| formula | symmetry | theory | theoretical bandgap [eV] | experiment |
|---|---|---|---|---|
| hexagonal KHgSb | P6_3/mmc, hexagonal | DFT-HSE06 | 0.0 | band gap = 0.2 eV (roughly, an indirect gap, at 10 K, by angle-resolved photoemission, on a single crystal) |
| triclinic NaEuP3O9 | P-1, triclinic | DFT-HSE06 | 3.0 | - |